monoclinic Cd3Sn2Se2Te3 (#12), (001) plane strained biaxially by +1.5% by DFT-r2SCAN -> calculated band gap 0.0 eV
trigonal In2Al6Sb5As3 (#156) by HLE17 (remark: doubtful: the gap is so narrow that the bands may be crossed or inverted) -> calculated band gap 0.1 eV
LaPS (Pnma), +1.5% uniaxial strain along [100] by r2SCANh -> calculated band gap 0.9 eV
tetragonal Re5Ni (#123), same cell size and shape as Mn5Ni by DFT-r2SCAN -> calculated band gap 0.0 eV
triclinic Tl4SiGeS10 (#1), same cell size and shape as In4SiGeS10 by DFT-PBEsol -> calculated band gap 0.9 eV
rhombohedral Ag2TeCl6 (#148) by LC-ωPBE -> calculated band gap 8.1 eV
trigonal HfSnSe2Te2 (#156), under 6 GPa pressure by MS2 -> calculated band gap 0.0 eV
rhombohedral AgBiSe2 (R-3m), at 6 GPa by WC (remark: doubtful: the gap is so narrow that the bands may be crossed or inverted) -> calculated band gap 0.0 eV [expt.: AgBiSe2 (P-3m1) at ambient pressure: band gap = 0.6 eV (at an unstated temperature)]
tetragonal Sr4CaHg (#123) by HSEsol -> calculated band gap 0.0 eV
CrAg7 (I4/mmm) by PBEsol+DMFT (remark: not the ground state) -> calculated band gap 0.0 eV
CCl2F2 (Fdd2), at 2 GPa by B1WC -> calculated band gap 7.4 eV
monoclinic CrTe2 (#12), 120° spin-spiral state by DFT-HSE06 -> calculated band gap 0.0 eV
orthorhombic ZnP2 (#33) by DFT-HSE06 -> calculated band gap 2.2 eV [expt.: ZnP2 (black modification (type 2)): band gap = 1.6 eV (single crystal, 2 K, from C exciton series, E parallel to c)]
Pt3TeSe3S2 (Cm), -3% biaxial strain in the (010) plane by DFT-HSE06 -> calculated band gap 0.0 eV
Ta5V3 (P4/mmm) by DFT-PBEsol -> calculated band gap 0.0 eV
HfAl2F8 (C2/m), on the lattice of HfGa2F8 by DFT-HSE06 -> calculated band gap 3.9 eV
Cd3CaO4 (Cmmm) by DFT-HSE06 -> calculated band gap 1.6 eV
B2Br3I3 (Pm), at 2 GPa by HSE06+D3 -> calculated band gap 3.7 eV
tetragonal Al4NPAs2 (#115) by DFT-r2SCAN -> calculated band gap 1.1 eV
wurtzite MgS (P63mc) by DFT-HSE06 -> calculated band gap 4.5 eV
monoclinic SrTaF7 (#11) by TASK -> calculated band gap 7.1 eV
LaSb (P4/mmm) by DFT-PBEsol -> calculated band gap 0.0 eV [expt.: LaSb (NaCl type, Fm-3m): band gap = 0 eV (a metal, no gap)]
GaSb by SCAN (remark: doubtful: the gap is so narrow that the bands may be crossed or inverted) -> calculated band gap 0.1 eV [expt.: band gap = 0.72 eV (zinc blende, 300 K, optical absorption)]
orthorhombic GeSiC (#46), under 4.5 GPa pressure by DFT-r2SCAN -> calculated band gap 0.0 eV